{"compound": "Lu2BiTe", "space_group": "No. 166", "method": "MS-PBEl", "computed bandgap [eV]": 0.00}
{"compound": "diamond (carbon)", "system": "+1.5% shear, axes [110] and [001]", "method": "PBEsol", "remark": "without LO-TO splitting", "top zone-centre optical mode [1/cm]": 1326, "measured": "unstrained C (diamond, Fd-3m): highest zone-centre phonon 1332 cm⁻¹ (single crystal, Raman)"}
{"compound": "B5P3BiSb", "space_group": "No. 160", "method": "r2SCAN", "formation energy per atom [eV atom⁻¹]": 0.14}
{"compound": "ordered InP0.8Sb0.2", "space_group": "No. 82", "method": "r2SCAN", "computed minimum direct band gap [eV]": 0.759}
{"compound": "NaAsS2", "space_group": "C2/c", "method": "DSH", "computed minimum direct band gap [eV]": 2.179, "measured": "NaAsS2 (P21/c): band gap 2.23 eV"}
{"compound": "KAuC2", "space_group": "No. 131", "method": "PBEsol", "remark": "without LO-TO splitting", "top zone-centre optical mode [1/cm]": 2012, "measured": "KAuC2 (P4/mmm): highest zone-centre phonon 1997 cm⁻¹ (powder, Raman)"}
{"compound": "Cs2ZnF5", "space_group": "No. 123", "system": "(001) in-plane biaxial strain of +2%", "method": "LDA", "lowest Γ-point phonon frequency excluding acoustic modes (imaginary reported as negative) [1/cm]": 63.97}
{"compound": "nickel diselenide (NiSe2)", "space_group": "No. 164", "system": "(0001) in-plane biaxial strain of +2.4%", "method": "HSE06+D3(BJ)", "volume [Å^3/atom]": 17.1, "measured": "unstrained NiSe2 (Pa-3): volume 17.65 Å³/atom (diffraction)"}
{"compound": "RbYSe2", "space_group": "No. 160", "system": "same cell size and shape as KYSe2", "method": "r2SCAN", "computed bandgap [eV]": 2.47}
{"compound": "LaRhNiZn", "space_group": "No. 160", "method": "r2SCAN", "resistivity–mean free path product in the basal plane [10⁻¹⁶ Ω m²]": 10.32, "ρ0 × λ (∥ c) [10⁻¹⁶ Ω m²]": 21.78}
{"compound": "Li2InAlSe4", "space_group": "I-4", "method": "r2SCAN+D4", "formation energy per atom [eV atom⁻¹]": -1.15}
{"compound": "ordered Ga0.4Al0.6N", "space_group": "No. 160", "method": "PBEsol", "hole effective mass (harmonic mean over directions) [m0]": 0.566, "G_VRH [GPa]": 113.4, "Hill Young's modulus EH [GPa]": 285.4, "elastic constant C11 [GPa]": 386.9, "elastic constant C12 [GPa]": 119.9}
{"compound": "YNi2Ga2C", "space_group": "No. 123", "method": "MACE-MPA-0 (machine-learned potential)", "compression modulus [GPa]": 113}
{"compound": "Zr3NbN4", "space_group": "No. 139", "method": "mBEEF", "average DOS within approximately ±0.2 eV of the Fermi level [states/eV per atom]": 0.385}
{"compound": "B3PSb2", "space_group": "No. 156", "method": "LDA", "volume [Å^3/atom]": 15.4}
{"compound": "Cd3Al2Se6", "space_group": "No. 146", "method": "SevenNet-0 (machine-learned potential)", "elastic constant C44 [GPa]": 12.17, "highest Γ-point phonon frequency of the simulation cell [1/cm]": 333.6, "ν_VRH": 0.255, "speed of sound (longitudinal, polycrystalline) [km s⁻¹]": 2.980, "aggregate shear-wave velocity VS [km s⁻¹]": 1.710, "elastic Debye temperature θD [K]": 184.9}
{"compound": "Ti2Zr2GeSi", "space_group": "No. 99", "method": "OFR2", "remark": "doubtful: the average over energy may be far from the value at the Fermi level itself, and can even change the other way", "average DOS within approximately ±0.2 eV of the Fermi level [states/eV per atom]": 0.848}
{"compound": "magnesium telluride (MgTe)", "space_group": "No. 136", "method": "HISS", "computed minimum direct band gap [eV]": 3.656, "measured": "MgTe (F-43m): band gap 3.5 eV (quoted in the Experimental column of Table 1)"}
{"compound": "AuZnAl4", "space_group": "No. 141", "method": "BEEF-vdW", "formation energy per atom [eV atom⁻¹]": -0.12}
{"compound": "PtGe2", "space_group": "Pnnm", "method": "HSE06", "average DOS within approximately ±0.2 eV of the Fermi level [states/eV per atom]": 0.293}
{"compound": "Ta2NbSi", "space_group": "Ama2", "method": "TM", "remark": "doubtful: the cell and its end members may not have kept one structure", "ΔH_mix relative to Nb3Si (Pm-3n) and Ta3Si (Pm-3n) [meV/atom]": 1.207}
{"compound": "WMoRuPt", "space_group": "No. 47", "system": "same cell size and shape as NbMoRuPt", "method": "LDA", "average DOS within approximately ±0.2 eV of the Fermi level [states/eV per atom]": 0.596, "average vF [10⁵ m/s]": 5.545}
{"compound": "Sc6Tl2InS3", "space_group": "No. 12", "method": "r2SCAN", "lowest Γ-point phonon frequency excluding acoustic modes (imaginary reported as negative) [1/cm]": 54.56}
{"compound": "TiMo5CuAg", "space_group": "Pmm2", "method": "HSE06", "average DOS within approximately ±0.2 eV of the Fermi level [states/eV per atom]": 0.820}